{"formula": "hexagonal Ti3V2Si3", "sg": "P6_3/mcm", "xc": "PBE", "calculated band gap [eV]": 0.00}
{"formula": "LiRuCd2", "sg": "Fm-3m", "xc": "PET-OMat-S (machine-learned potential)", "remark": "without LO-TO splitting", "highest zone-center phonon [cm⁻¹]": 310}
{"formula": "trigonal HfSiC2", "sg": "P3m1", "xc": "PBE", "hole mass (harmonic mean over directions) [m_e]": 1.079, "shear modulus (Hill average) [GPa]": 51.27, "Young's modulus (Hill average) [GPa]": 139.6, "elastic constant C11 [GPa]": 292.6, "elastic constant C12 [GPa]": 89.82}
{"formula": "trigonal Ta2CoCuSn2", "sg": "P3m1", "xc": "PBEsol", "volume [Å³ per atom]": 16.3}
{"formula": "monoclinic Ru2CoPdSi8", "sg": "P2/m", "xc": "PET-OMat-S (machine-learned potential)", "bulk modulus [GPa]": 153}
{"formula": "hexagonal boron nitride", "xc": "HSE06+SOC", "calculated smallest direct gap [eV]": 4.877, "measured": "BN (hexagonal (layered), P63/mmc): smallest direct gap = 6.42 eV (film, 300 K, photocurrent excitation spectroscopy)"}
{"formula": "tetragonal TiYAl2O6", "sg": "P4/mmm", "case": "at 20 gigapascals", "xc": "PBEsol", "density of states within about 0.2 eV of the Fermi level [states/eV per atom]": 0.266, "spin polarisation near the Fermi level [%]": 98.38, "largest spin moment on one atom [μB]": 0.942}
{"formula": "hexagonal tantalum disilicide", "xc": "r²SCAN", "volume [Å³ per atom]": 14.4, "measured": "volume = 14.47 Å³/atom (diffraction)"}
{"formula": "orthorhombic Ca2AgSn", "sg": "Amm2", "xc": "PBEsol", "longest distance from Sn to its first shell of neighbours [Å]": 3.263}
{"formula": "orthorhombic BiSbO2Te2", "sg": "Cmmm", "case": "at 4.5 gigapascals", "xc": "PBE", "volume [Å³ per atom]": 23.1}
{"formula": "monoclinic ordered Mg0.5Zn0.5Cl2", "sg": "C2/m", "case": "under biaxial strain of +0.8% in the (100) plane", "xc": "LDA", "remark": "doubtful: it includes the strain energy of another functional's geometry", "energy relative to the unstrained cell [meV/atom]": 4.509}
{"formula": "tetragonal Au2HgSiTe4", "sg": "I-42m", "xc": "MACE-MPA-0+D3(BJ) (machine-learned potential)", "volume [Å³ per atom]": 30.5}
{"formula": "trigonal TiSi2NbC4", "sg": "P3m1", "case": "(0001) in-plane biaxial strain of -2.4%, no out-of-plane cell relaxation", "xc": "PET-OMAD-S (machine-learned potential)", "energy relative to the unstrained cell [meV/atom]": 19.42, "mean in-plane stress, positive in tension [GPa]": -11.33}
{"formula": "cubic Mg2CdPb", "sg": "F-43m", "xc": "PBEsol", "density of states within about 0.2 eV of the Fermi level [states/eV per atom]": 0.398}
{"formula": "hexagonal ordered Ta0.5Nb0.5N", "sg": "P-6", "case": "+3% [0001] uniaxial strain", "xc": "LDA", "density of states within about 0.4 eV of the Fermi level [states/eV per atom]": 0.140}
{"formula": "InTe", "sg": "C2/m", "xc": "PBE+D3(BJ)", "volume [Å³ per atom]": 30.5, "measured": "InTe (Fm-3m): volume = 29.22 Å³/atom (diffraction)"}
{"formula": "triclinic NaH2As3O9", "sg": "P-1", "case": "under biaxial strain of -1% in the (001) plane", "xc": "PBEsol", "calculated band gap [eV]": 2.85}
{"formula": "W3ReO12", "sg": "Amm2", "xc": "PBEsol", "density [g/cm³]": 7.025, "mean distance to the nearest neighbour [Å]": 1.848, "lattice constant a [Å]": 5.353, "lattice constant b [Å]": 10.71, "lattice constant c [Å]": 7.669, "mean distance from the Re site to its 5 nearest neighbours [Å]": 1.860}
{"formula": "tetragonal Ge2CO2", "sg": "I-4m2", "xc": "LDA", "calculated band gap [eV]": 1.75}
{"formula": "NdC3O6H3", "sg": "R3m", "xc": "PBEsol", "lattice constant a [Å]": 10.55, "lattice constant c [Å]": 4.026, "density [g/cm³]": 3.582, "mean distance to the nearest neighbour [Å]": 1.286, "measured": "a = 10.592, c = 4.064 Å (296 K, X-ray diffraction)"}
{"formula": "tetragonal In2GaSb3", "sg": "I-4m2", "xc": "PBEsol", "remark": "doubtful: it includes the strain energy of another functional's geometry", "formation energy [eV per atom]": -0.07}
{"formula": "tetragonal Ga2AlSb3", "sg": "I-4m2", "xc": "PBE", "volume [Å³ per atom]": 30.1}
{"formula": "cubic silver(I) oxide", "xc": "HSE06", "calculated band gap [eV]": 1.24, "measured": "band gap = 1.35 eV (approximate)"}
{"formula": "cubic La3GdPt4Bi4", "sg": "P-43m", "case": "-0.75% [001] uniaxial strain", "xc": "r²SCAN", "largest spin moment on one atom [μB]": 6.827}
{"formula": "hexagonal RbAu4Ga6", "sg": "P-6m2", "xc": "PET-OMat-S (machine-learned potential)", "bulk modulus [GPa]": 61}
{"formula": "tetragonal YScInN3", "sg": "I4mm", "xc": "PBE", "volume [Å³ per atom]": 13.2}
{"formula": "orthorhombic ordered Sc0.5Ga0.5N", "sg": "Pna2_1", "xc": "PET-OMAD-S (machine-learned potential)", "volume [Å³ per atom]": 12.6}
{"formula": "bcc lanthanum", "xc": "PBE+D3", "volume [Å³ per atom]": 36.8, "measured": "La (Fm-3m): volume = 37.30 Å³/atom (diffraction)"}
{"formula": "trigonal Sc2Ge2Te5", "sg": "P-3m1", "case": "under biaxial strain of -0.5% in the (11-20) plane", "xc": "rev-vdW-DF2", "remark": "doubtful", "electron effective mass [electron masses]": 0.46}
{"formula": "orthorhombic IrPtCu9Al", "sg": "Imm2", "case": "under biaxial strain of -3% in the (001) plane", "xc": "LDA", "lattice constant a [Å]": 3.552, "lattice constant b [Å]": 6.997, "lattice constant c [Å]": 11.24, "density [g/cm³]": 11.72, "mean distance to the nearest neighbour [Å]": 2.484, "shortest distance from Pt to its first shell of neighbours [Å]": 2.523}
{"formula": "PbS", "case": "sheet", "xc": "HSE06@PBE", "calculated band gap [eV]": 2.18}
{"formula": "marcasite-type RuAs2", "sg": "Pnnm", "case": "+1% uniaxial strain along [010]", "xc": "PBEsol", "volume [Å³ per atom]": 16.7, "measured": "unstrained RuAs2 (Pnnm): volume = 16.61 Å³/atom (diffraction)"}